compound & space group & system & functional & result \\
\hline
B2 Os1 V2 & #59 & - & r2SCAN meta-GGA & volume 10.0 Å³ per atom \\
Ag2 Ga1 Mn1 Se4 & #82 & - & r2SCAN+rVV10 & largest atomic moment 4.02 μB; magnetisation 0.24 T; size of the spin polarisation at Fermi level 100 %; lead of parallel spins over the best other order 80 meV per magnetic atom \\
Cd1 Cu2 Se2 Sn1 Te2 & #42 & - & r2SCAN+rVV10 & volume 26.9 Å³ per atom \\
(0001) Al2 Ga2 Ge3 Se4 Si1 surface & #160 & against: TiO2 & r2SCAN+rVV10 & semilocal ionisation energy 5.01 eV; semilocal electron affinity 4.05 eV \\
(112) Ag1 Cu1 Ga1 In1 S4 surface & #82 & - & r2SCAN+rVV10 & surface energy 0.78 J/m² \\
Pr2Ti2O7 & Fd-3m & (331) surface & r2SCAN meta-GGA & surface energy 1.10 J/m² \\
Cd1 Cu1 Ga1 S3 & #122 & - & r2SCAN meta-GGA & shear modulus 28 GPa; Young's modulus 75 GPa \\
Be1 Li1 Mg1 Sc1 Se5 Zn1 & #1 & - & r2SCAN meta-GGA & calculated band gap 1.69 eV \\
B2 Li1 O6 Ta1 & #148 & - & r2SCAN meta-GGA & shear modulus 45 GPa; Young's modulus 110 GPa \\
Re1 Ti2 & #164 & - & r2SCAN meta-GGA & density 10.01 g/cm³; energy above competing phases 4 meV/atom; cohesive energy 5.98 eV/atom; states at Fermi level 0.85 per eV per atom \\
yttrium arsenide & #194 & - & r2SCAN+rVV10 & bulk modulus 64 GPa \\
(102) Hg2 Nb1 O6 V1 surface & #1 & - & r2SCAN+rVV10 & surface energy 0.95 J/m² \\
Gd1 O4 Rb2 Sc1 & #162 & site: Gd1 & PBEsol ΔSCF, scaled to measurement & estimated energy of Ce³⁺'s lowest 4f-5d absorption 2.12 eV \\
Hf2 S6 Ti1 & #164 & - & r2SCAN+D4 & bulk modulus 35 GPa \\
Sb1 Sc2 Se1 & #166 & - & DFT (PBEsol) & calculated band gap 0.00 eV \\
B8 F32 Gd1 Li1 Mg2 & #12 & - & r2SCAN+rVV10 & formation energy -3.31 eV per atom \\